Simulation summary

YLiSTe in R-3m | HSE06 | formation energy -1.8 eV per atom
hexagonal TiB₂ | LDA | formation energy -1.2 eV per atom [observed: formation enthalpy = -1.03 eV/atom (C32, hexagonal)]
SrCaZn in P4/nmm | PBEsol | formation energy -0.1 eV per atom
HfTaNb2C4 in Cmmm | LDA (remark: doubtful: it includes the strain energy of another functional's geometry) | formation energy -0.8 eV per atom
Ga₃AsSb₂ in P6₃mc | PET-OMat-S (machine-learned potential) | formation energy -0.2 eV per atom
β-Si₃N₄ | HSE06 | formation energy -1.2 eV per atom [observed: formation enthalpy = -828 kJ/mol (powder, 298.15 K, fluorine combustion calorimetry)]
ordered MnRu₂Al₁.₅In₁.₅ in I4/mmm | PBEsol | formation energy -0.1 eV per atom
Ba₂MgCaSe₄ in P2/m | PBEsol | formation energy -1.8 eV per atom